Simulation summary

Compound & Symmetry & System & observed & Functional & Remark & Result \\
\hline
Ba2VN3 & Cmce & arsenic replacing nitrogen (As_N) (site 2 of 3), 1 in 12 & - & MS2 & - & theoretical maximum bandgap in the neighbourhood of the Fermi energy 1.408 eV; theoretical HOMO-LUMO gap 1.408 eV \\
hexagonal BaTiO3 & P63/mmc & Ag substituting for Ti (site 1 of 2), 1 in 6 & BaTiO3 (P4mm): band gap 3.3 eV (n-type) & GGA-PBEsol & doubtful: the cell's symmetry or starting geometry may have kept it from a lower structure & theoretical maximum bandgap in the neighbourhood of the Fermi energy 1.247 eV; theoretical HOMO-LUMO gap 0.000 eV \\
Cu2CdIn2Se5 & P1 & neutral vacancy on the selenium sublattice (V_Se) (site 5 of 5), 30-atom cell & - & LC-ωPBE & - & theoretical maximum bandgap in the neighbourhood of the Fermi energy 5.605 eV; theoretical HOMO-LUMO gap 5.605 eV \\
HgZn2Te3 & Cc & As substituting for Te (site 2 of 3), 16.7% As & - & GGA-PBEsol & - & theoretical maximum bandgap in the neighbourhood of the Fermi energy 0.540 eV; theoretical HOMO-LUMO gap 0.000 eV \\
In4Al2P5As & Cm & - & - & WC & - & theoretical maximum bandgap in the neighbourhood of the Fermi energy 1.149 eV; theoretical HOMO-LUMO gap 1.149 eV \\
niobium oxytribromide & P-42_1m & chlorine replacing bromine (Cl_Br) (1-fold site), 1 in 24 & - & HSE06+D3 & - & theoretical maximum bandgap in the neighbourhood of the Fermi energy 3.144 eV; theoretical HOMO-LUMO gap 3.144 eV \\
Cs2SnBr4I2 & I4/mmm & - & Cs2SnBr4I2 (alloy, Fm-3m): optical gap 1.63 eV (film, UV-vis-NIR absorption edge) & rev-vdW-DF2 & - & theoretical maximum bandgap in the neighbourhood of the Fermi energy 2.205 eV; theoretical HOMO-LUMO gap 0.664 eV \\
MgCdZnSe3 & P3m1 & neutral cadmium-on-zinc antisite (Cd_Zn) (site 2 of 2), 48-atom cell & - & r²SCAN0 & - & theoretical maximum bandgap in the neighbourhood of the Fermi energy 3.029 eV; theoretical HOMO-LUMO gap 3.029 eV \\
Ag2ZnSiS4 & Pc & selenium replacing sulfur (Se_S) (site 2 of 4), 1 in 16 & undoped Ag2ZnSiS4 (Pc): optical gap 3.28 eV & HSE06 hybrid DFT & - & theoretical maximum bandgap in the neighbourhood of the Fermi energy 2.886 eV; theoretical HOMO-LUMO gap 2.886 eV \\
InAl5P6 & C222 & neutral P vacancy (next to 3 Al and 1 In), 24-atom cell & - & SOGGA11-X & - & theoretical maximum bandgap in the neighbourhood of the Fermi energy 1.770 eV; theoretical HOMO-LUMO gap 0.000 eV \\
Ge2S3Se & Cm & P substituting for S (site 2 of 3), 16.7% P & - & optB88-vdW & - & theoretical maximum bandgap in the neighbourhood of the Fermi energy 0.330 eV; theoretical HOMO-LUMO gap 0.330 eV \\
Cs3TeO3F3 & R3 & chlorine replacing fluorine (Cl_F), 1 in 9 & - & HSEsol & - & theoretical maximum bandgap in the neighbourhood of the Fermi energy 4.448 eV; theoretical HOMO-LUMO gap 4.448 eV \\
stannite-type Cu2HgSnSe4 & - & - & band gap 0.17 eV (tetragonal) & HSE06 hybrid DFT & - & theoretical maximum bandgap in the neighbourhood of the Fermi energy 0.293 eV; theoretical HOMO-LUMO gap 0.293 eV \\
In2AlAs2Sb & Cm & - & - & HSE06 hybrid DFT & - & theoretical maximum bandgap in the neighbourhood of the Fermi energy 0.740 eV; theoretical HOMO-LUMO gap 0.740 eV \\
Ga5AlP4As2 & Cm & neutral vacancy on the arsenic sublattice (V_As), 36-atom cell & - & DFT-LDA & - & theoretical maximum bandgap in the neighbourhood of the Fermi energy 0.529 eV; theoretical HOMO-LUMO gap 0.000 eV \\
Ga4Al3P2As5 & Cm & - & - & HSE06 hybrid DFT & - & theoretical maximum bandgap in the neighbourhood of the Fermi energy 2.088 eV; theoretical HOMO-LUMO gap 2.088 eV \\
Sn2Se3Te & Pm & - & - & TASK & - & theoretical maximum bandgap in the neighbourhood of the Fermi energy 0.449 eV; theoretical HOMO-LUMO gap 0.449 eV \\
BaAg2SiS3Se & Cm & chlorine replacing selenium (Cl_Se), 1 in 4 & - & HSE06 hybrid DFT & - & theoretical maximum bandgap in the neighbourhood of the Fermi energy 1.498 eV; theoretical HOMO-LUMO gap 0.000 eV \\
Rb2VAs2 & Ibam & niobium replacing vanadium (Nb_V), 1 in 6 & - & B3PW91 & doubtful: the run may have ended in a false, metastable or unconverged electronic or spin state & theoretical maximum bandgap in the neighbourhood of the Fermi energy 0.306 eV; theoretical HOMO-LUMO gap 0.306 eV; largest on-site spin moment 1.756 μ_B \\
ordered BeHg0.5Zn1.5Te3 & Cm & neutral vacancy on the tellurium sublattice (V_Te) (site 1 of 6), 36-atom cell & - & HSE06 hybrid DFT & - & theoretical maximum bandgap in the neighbourhood of the Fermi energy 1.924 eV; theoretical HOMO-LUMO gap 1.924 eV \\
Th2S3-type titanium(III) oxide & - & hafnium replacing titanium (Hf_Ti) (site 2 of 2), 12.5% Hf & undoped Ti2O3 (corundum, R-3c): band gap 0.2 eV (optical conductivity) & r²SCAN+SOC & - & theoretical maximum bandgap in the neighbourhood of the Fermi energy 1.603 eV \\
Hg6SeTe5 & P2 & cadmium replacing mercury (Cd_Hg) (site 3 of 4), 1 in 12 & - & HSE06 hybrid DFT & - & theoretical maximum bandgap in the neighbourhood of the Fermi energy 1.199 eV; theoretical HOMO-LUMO gap 1.199 eV \\
IrGeP & Pmn21 & neutral Ge vacancy, 24-atom cell & - & CAM-B3LYP & - & theoretical maximum bandgap in the neighbourhood of the Fermi energy 2.914 eV; theoretical HOMO-LUMO gap 2.914 eV \\
rhombohedral ScCuO2 & - & indium replacing scandium (In_Sc), 25% In & undoped ScCuO2 (3-layer polytype, R-3m): optical gap 3.88 eV (powder, UV-vis absorption spectra) & r2SCAN meta-GGA & - & theoretical maximum bandgap in the neighbourhood of the Fermi energy 2.110 eV; theoretical HOMO-LUMO gap 2.110 eV \\